When Ta2WCo [Fm-3m] is calculated with SevenNet-0 (machine-learned potential), the polycrystalline longitudinal sound velocity is 4.254 km/s, the transverse sound velocity v$_{t}$ of the polycrystalline aggregate is 1.459 km/s and the elastic Debye temperature θ$_{D}$ is 197.1 K. When Mn2FeB2 [Cmmm] is calculated with optB88-vdW, the magnetization M is 1.10 Bohr magnetons per atom. When CdZn6S7 [R3m] is calculated with GGA-PBEsol, the static dielectric constant ε$_{0}$ is 9.2. We ran vdW-DF-cx on Nb$_{2}$TaN$_{3}$ [P6$_{3}$mc] and found that its DOS near E$_{F}$ (about ±0.4 eV) is 0.325 states/eV per atom. When Al$_{3}$ZnY$_{2}$ [P3m1] is calculated with GGA-PBEsol (remark: without LO-TO splitting), the highest optical phonon frequency at Γ is 369 cm-1. When PdSe2 [P21/c] (-1% biaxial strain in the (001) plane) is calculated with optB88-vdW, the lowest zone-center optical phonon frequency (negative if imaginary) is 66.16 cm-1. When indium(II) telluride [R3m] is calculated with PBEsol on HSE06 bands with spin–orbit coupling, the directionally averaged electron mobility at room temperature is 987.0 cm²/Vs, the electron mobility in the ab plane at room temperature is 855.6 cm²/Vs, the electron mobility (∥ c, 300 K) is 1250 cm²/Vs, the average electron mobility in the strained plane at room temperature is 855.6 cm²/Vs, the out-of-plane component of the electron mobility μ$_{n}$ under in-plane strain (300 K) is 1250 cm²/Vs and the hole mobility μ$_{h}$ at room temperature (averaged over directions) is 345.5 cm²/Vs. As measured, InTe (I4/mcm) has a hole mobility of 150 cm²/(V s). We ran HISS+SOC on LaSrPS [R3m] and found that its calculated minimum direct band gap is 2.034 eV. We ran r²SCAN on Rh$_{2}$CuTi$_{3}$ [P4/mmm] and found that its DOS near E$_{F}$ (about ±0.4 eV) is 1.079 states/eV per atom and its maximum phonon frequency at Γ (simulation cell) is 273.9 cm-1. When GaIn$_{3}$YN$_{5}$ [R3m] is calculated with PET-OMat-S (machine-learned potential), the lowest zone-center optical phonon frequency (negative if imaginary) is 43.84 cm-1, the mean κ$_{lat}$ (T = 300 K) is 28.57 W/(m K), the lattice thermal conductivity perpendicular to the c axis at room temperature is 34.24 W/(m K) and the mean κ$_{lat}$ of the monoisotopic crystal at room temperature is 28.94 W/(m K). We ran MS0 on Lu$_{4}$Sr$_{3}$O$_{9}$ [R32] and found that its calculated minimum direct band gap is 3.617 eV. We ran AM05 on ReFe2Ni [P4/mmm] (at 2.5 GPa) (remark: doubtful: it relaxed to a cell whose proportions differ from the given one's by over 8%) and found that its volume is 11.0 Å3/atom. We ran AK13 on Cd$_{2}$Pb$_{2}$S$_{3}$Se [R-3m] and found that its harmonic mean of the directional hole effective masses is 0.544 m0. When In2Ga4AlN7 [Imm2] is calculated with GGA-PBEsol (remark: doubtful), the static dielectric constant ε$_{0}$ is 11.7. When niobium iron antimonide [F-43m] (under biaxial strain of -3% in the (001) plane) is calculated with r²SCAN, the volume is 16.6 Å3/atom. We ran r²SCAN-L on Cs$_{5}$HBr$_{2}$F$_{2}$ [C2/m] and found that its ΔE$_{f}$ is -1.92 eV/atom. When Ga$_{3}$AlN$_{4}$ [Pm-3m] is calculated with PET-OMAD-S (machine-learned potential), the mean κ$_{lat}$ (T = 300 K) is 14.09 W/(m K) and the mean κ$_{lat}$ of the monoisotopic crystal at room temperature is 14.14 W/(m K). When SnGe3C2 [Cm] is calculated with SevenNet-0 (machine-learned potential) (remark: doubtful: it relaxed to a cell whose proportions differ from the given one's by over 8%), the bulk modulus K is 40 GPa. We ran PET-OMat-S (machine-learned potential) on dizirconium silicide [P6$_{3}$/mmc] and found that its volume is 19.1 Å3/atom. Measurements on Zr2Si (I4/mcm) find a volume of 19.39 Å³/atom (diffraction). When AlW2Ti [Imm2] is calculated with HSEsol, the calculated band gap is 0.00 eV. We ran r²SCAN on Be$_{4}$Na$_{4}$AsP$_{3}$ [Imm2] and found that its harmonic mean of the directional hole effective masses is 0.397 m0, its maximum phonon frequency at Γ (simulation cell) is 666.2 cm-1 and its mixing energy relative to NaBeP and NaBeAs in the P63/mmc structure is 3.275 meV atom⁻¹. We ran optPBE-vdW on zirconium triselenide [P2$_{1}$/m] (uniaxially strained by +1% along [010]) and found that its calculated band gap is 0.41 eV. Experimentally, unstrained ZrSe3 (ZrSe3 type, P21/m) has an optical gap of 1.25 eV. We ran r²SCAN on Ag3In2 [P-3m1] and found that its volume is 21.1 Å3/atom. When Ti$_{4}$SiC$_{3}$ [Pm-3m] is calculated with GGA-PBEsol, the volume is 11.4 Å3/atom. When Ra2YSbO6 [Fm-3m] is calculated with GGA-PBEsol (remark: doubtful), the harmonic mean of the directional hole effective masses is 1.456 m0. We ran HSE06 on Y$_{2}$NO [R-3m] and found that its DOS near E$_{F}$ (about ±0.2 eV) is 0.215 states/eV per atom and its average v$_{F}$ is 8.854 10⁵ m/s. We ran r²SCAN on lead monotelluride [P6$_{3}$/mmc] (under biaxial strain of +1.2% in the (11-20) plane) and found that its lowest zone-center optical phonon frequency (negative if imaginary) is -40.94 cm-1. When Ga$_{2}$SeTe$_{2}$ [Cc] is calculated with GGA-PBEsol (remark: doubtful), the static dielectric constant ε$_{0}$ is 13.7. We ran SCAN on Ag$_{2}$GeSiS$_{4}$ [Fmm2] and found that its calculated minimum direct band gap is 1.387 eV. We ran HSE12 on Ga$_{3}$InPSb$_{3}$ [P3m1] (uniaxially strained by +2% along [0001]) and found that its volume is 28.3 Å3/atom. When Ba2IrO4 [I4/mmm] (+0.5% biaxial strain in the (110) plane) is calculated with PET-MAD-S 1.6 (machine-learned potential), the volume is 15.4 Å3/atom. We ran PET-MAD-S 1.6 (machine-learned potential) on HgAu$_{2}$SiTe$_{4}$ [I-42m] and found that its ΔE$_{f}$ is -0.06 eV/atom.